SrMn2O3 [Cmc21]
functional: r2SCAN+U, at 300 K with vibrations
finite-temperature volume V at 300 K (r²SCAN+U, vibrations included): 15.46 Å³ per atom

Mo2Ca3O7 [Cc]
functional: r2SCAN+U, at 300 K with vibrations
finite-temperature volume V at 300 K (r²SCAN+U, vibrations included): 12.85 Å³ per atom

2H-copper aluminum oxide
functional: r2SCAN+U, at 300 K with vibrations
finite-temperature volume V at 300 K (r²SCAN+U, vibrations included): 10.05 Å³ per atom
expt.: volume 9.99 Å³/atom (diffraction)

NiCs3O3 [P21/c]
functional: r2SCAN+U, at 300 K with vibrations
finite-temperature volume V at 300 K (r²SCAN+U, vibrations included): 23.96 Å³ per atom

TiAlBO5 [P21/c]
functional: r2SCAN+U, at 300 K with vibrations
finite-temperature volume V at 300 K (r²SCAN+U, vibrations included): 9.20 Å³ per atom

AlBe3CuO5 [R3m]
functional: r2SCAN+U, at 300 K with vibrations
finite-temperature volume V at 300 K (r²SCAN+U, vibrations included): 8.11 Å³ per atom

AlTi(BO3)2 [P2/c]
functional: r2SCAN+U, at 300 K with vibrations
finite-temperature volume V at 300 K (r²SCAN+U, vibrations included): 8.80 Å³ per atom

Mn4CaO5 [R-3m]
functional: r2SCAN+U, at 300 K with vibrations
finite-temperature volume V at 300 K (r²SCAN+U, vibrations included): 11.64 Å³ per atom

TiGaSbO6 [P42nm]
functional: r2SCAN+U, at 300 K with vibrations
finite-temperature volume V at 300 K (r²SCAN+U, vibrations included): 10.77 Å³ per atom

Mn2CaO3 [P-3m1]
functional: r2SCAN+U, at 300 K with vibrations
finite-temperature volume V at 300 K (r²SCAN+U, vibrations included): 12.00 Å³ per atom